GaAl2N3 in P63mc, -1% biaxial strain in the (0001) plane by SCAN+rVV10 -> volume 11 Å³/atom
AlCuTi in P4/nmm, no. 129 by DFT (r2SCAN) -> density of states within about 0.2 eV of the Fermi level 0.608 states/eV per atom, Drude plasma energy (mean over directions) 3.884 eV, Drude plasma energy (in the basal plane) 4.059 eV, resistivity times mean free path, ρλ (mean over directions) 13.80 10⁻¹⁶ Ω m², resistivity times mean free path, ρλ (in the basal plane) 12.14 10⁻¹⁶ Ω m², resistivity times mean free path, ρλ (along c) 18.97 10⁻¹⁶ Ω m²
Ga₂PdHf in P4/mmm, no. 123 by SevenNet-0 (machine-learned potential) -> formation energy -0.6 eV/atom
O in C2/m by r2SCAN+D3(BJ) (remark: doubtful) -> lattice constant b 5.967 Å, lattice constant c 4.159 Å, mean distance to the nearest neighbour 1.204 Å
ordered Ga₀.₂₅Al₀.₇₅P₀.₇₅As₀.₂₅ in P3m1, no. 156 by DFT (r2SCAN) -> lattice constant a 3.895 Å, lattice constant c 12.82 Å, density 3.140 g/cm³, mean distance to the nearest neighbour 2.383 Å
BiCa₄Te₂Br in I4/mmm, no. 139, pressure: 0.5 GPa by DFT (PBEsol) -> lowest optical phonon at the zone centre (negative if imaginary) 48.64 cm⁻¹
TaAl in P-6m2 by DFT (r2SCAN) -> elastic constant C13 77.88 GPa, elastic constant C33 335.3 GPa, elastic constant C44 107.7 GPa, Poisson's ratio (Hill average) 0.246, longitudinal speed of sound in a polycrystal 5.441 km/s, transverse speed of sound in a polycrystal 3.158 km/s
ZrFe5 in F-43m, at 5 GPa by HISS -> density of states within about 0.2 eV of the Fermi level 0.150 states/eV per atom, spin polarisation near the Fermi level 47.77 %, largest spin moment on one atom 3.204 μB
CuIr₂Ti in I4/mmm, no. 139 by DFT (r2SCAN) -> resistivity times mean free path, ρλ (in the basal plane) 8.019 10⁻¹⁶ Ω m², resistivity times mean free path, ρλ (along c) 8.372 10⁻¹⁶ Ω m²
BAlAs₂ in Pmm2, no. 25, under biaxial strain of +1.5% in the (001) plane by DFT (PBEsol) -> energy relative to the unstrained cell 4.123 meV/atom, mean in-plane stress, positive in tension 2.426 GPa
BiZnSrNa in F-43m, no. 216 by DFT-LDA (remark: doubtful: the gap is so narrow that the bands may be inverted) -> hole mass (harmonic mean over directions) 0.236 m_e
MoN2 in Fd-3m by DFT (r2SCAN) (remark: doubtful) -> volume 25 Å³/atom
Mg3CdZr4Zn4 in I4mm by r2SCAN+SOC -> formation energy -0.1 eV/atom
AlB₄N₄P in R3m, no. 160 by mBEEF (remark: doubtful: it includes the strain energy of another functional's geometry) -> formation energy -0.7 eV/atom
Sn₂Ni₂ScLa in P-3m1, no. 164, pressure: 3 GPa by OFR2 -> volume 20 Å³/atom
KSbTe₂ in R-3m, no. 166 by DFT (PBEsol) (remark: without LO-TO splitting) -> highest zone-center phonon 157 cm-1
ordered Mg₀.₂₅Cd₀.₂₅Hg₀.₅Se in P3m1, no. 156 by DFT (PBEsol) (remark: without LO-TO splitting) -> highest zone-center phonon 279 cm-1
Al₅CoNbTi in P4/mmm, no. 123 by PET-OMat-S (machine-learned potential) -> shear modulus (Hill average) 62.60 GPa, Young's modulus (Hill average) 158.3 GPa, elastic constant C11 164.5 GPa, elastic constant C12 115.5 GPa, elastic constant C13 62.04 GPa, elastic constant C33 202.1 GPa
ZrSi2 in Cmcm by WC -> volume 16 Å³/atom [measured: volume = 16.71 Å³/atom (diffraction)]
Fe₃Mn₂ in Fmmm, no. 69, pressure: 6 GPa by PET-OMat-S (machine-learned potential) -> volume 11 Å³/atom
SnSi4C5 in P3m1 by TPSSh -> calculated band gap 1.1 eV
GaTaZrC in P-3m1, no. 164 by DFT (PBEsol) -> lowest optical phonon at the zone centre (negative if imaginary) 66.68 cm⁻¹
ordered Hg₀.₅Cd₀.₂₅Zn₀.₂₅O in I-42m, no. 121 by DFT-LDA (remark: doubtful: it includes the strain energy of another functional's geometry) -> formation energy -0.9 eV/atom
BiSnCu in F-43m, no. 216 by rSCAN -> formation energy 0.2 eV/atom